DFT results

At the PBEsol+D3(BJ) level, CsBa2PCl2 (P-6m2) shows a cell volume per atom of 34.4 Å^3/atom.
At the PET-OMat-S+D3(BJ) (machine-learned potential) level, In2SeS (No. 160) (-0.75% strain applied along the [0001] axis) shows a wavenumber of the lowest-lying optical phonon at the Brillouin zone centre (negative if imaginary) of 46.13 cm^-1.
According to Stillinger-Weber (force field), zinc-blende ZnSe (F-43m) (-1.5% biaxial strain in the (001) plane) (remark: without LO-TO splitting) has a top zone-centre optical mode of 343 cm^-1. When unstrained ZnSe (zinc blende, F-43m) is measured, the highest zone-centre phonon is 205 cm⁻¹ (powder, 300 K, Raman scattering).
According to DFT (PBE), Hf2GeSiO8 (No. 119) has a density of 7.100 g/cm3, an average distance from each atom to its closest neighbor of 1.772 Å, a lattice constant a of 6.674 Å, a c of 6.150 Å and a mean distance d_avg of the 4 nearest atoms from the Ge site of 1.753 Å.
At the SevenNet-0 (machine-learned potential) level, ScInSi2O7 (No. 5) shows a Voigt–Reuss–Hill shear modulus of 60.98 GPa, a Young's modulus (Voigt–Reuss–Hill average) of 161.2 GPa, a VRH Poisson's ratio of 0.321, a polycrystalline longitudinal sound velocity of 7.537 km s⁻¹, a polycrystalline shear wave velocity of 3.868 km s⁻¹ and a Debye temperature from elastic constants of 561.1 K.
At the HSE06@PBE level, RbLiF2 (No. 15) (+1.6% strain applied along the [100] axis) shows a calculated Eg (direct) of 8.607 eV.
According to DFT (PBEsol), Cu2PdSn (No. 216) (fixed Cu2NiSn cell) has an average distance from each atom to its closest neighbor of 2.585 Å and a mean distance d_avg of the 8 nearest atoms from the Pd site of 2.585 Å.
According to DFT (r2SCAN), AgCuAl (No. 12) ((001) in-plane biaxial strain of -1.5%) has a mean density of states in a window of roughly ±0.2 eV centred on EF of 0.234 states/eV per atom and a mean in-plane normal stress in the tension-positive convention of -1.730 GPa.
According to MACE-MPA-0 (machine-learned potential), Rh2P (No. 225) has a cell volume per atom of 14.0 Å^3/atom. In experiments on Rh2P (Fm-3m), the volume is 13.90 Å³/atom (diffraction).
At the DFT (r2SCAN) level, ZnTe (F-43m) shows a Voigt–Reuss–Hill shear modulus of 24.48 GPa, a Young's modulus (Voigt–Reuss–Hill average) of 63.11 GPa, a single-crystal elastic constant C11 of 70.86 GPa, a single-crystal elastic constant C12 of 39.25 GPa and a single-crystal elastic constant C44 of 32.83 GPa. In experiments on it, the shear modulus is 23.4 GPa, the Young's modulus is 61.1 GPa, the C11 is 71.34 GPa (cubic, single crystal, 298 K), the C12 is 41 GPa (sphalerite, single crystal) and the C44 is 31.2 GPa (cubic).
At the DFT (r2SCAN) level, TaPbSe2 (No. 187) shows a mean density of states in a window of roughly ±0.2 eV centred on EF of 0.406 states/eV per atom and a Fermi velocity averaged over the Fermi surface of 5.362 10⁵ m/s.
At the PET-OMat-S+D3(BJ) (machine-learned potential) level, ZrGeTe (P4/nmm) (+2.4% uniaxial strain along [001]) shows a wavenumber of the lowest-lying optical phonon at the Brillouin zone centre (negative if imaginary) of 96.54 cm^-1.
At the PBE+D3 level, CdZn3S4 (No. 6) shows a calculated Eg (direct) of 1.832 eV. When Cd0.25Zn0.75S (alloy, P63mc) is measured, the band gap is 3.2 eV (film, optical absorption).
According to MACE-MPA-0 (machine-learned potential), Ta7W (Im-3m) (+3% biaxial strain in the (001) plane) has an E_strained − E_unstrained of 20.66 meV atom⁻¹ and a mean in-plane normal stress in the tension-positive convention of 5.588 GPa.
At the DFT (PBE) level, CoAu2Ag (No. 25) ((001) in-plane biaxial strain of +1.5%) shows a mean density of states in a window of roughly ±0.2 eV centred on EF of 1.104 states/eV per atom, a Fermi velocity averaged over the Fermi surface of 2.650 10⁵ m/s, a spin polarization near the Fermi level of -70.63 %, a largest local spin magnetic moment μ_spin of 1.831 μ_B, an E_strained − E_unstrained of 5.111 meV atom⁻¹ and a mean in-plane normal stress in the tension-positive convention of 2.063 GPa.
According to DFT (PBE), Sr2MnVO6 (No. 123) (fixed Ca2MnVO6 cell) has a mean density of states in a window of roughly ±0.2 eV centred on EF of 0.211 states/eV per atom, a spin polarization near the Fermi level of -27.22 % and a largest local spin magnetic moment μ_spin of 2.673 μ_B.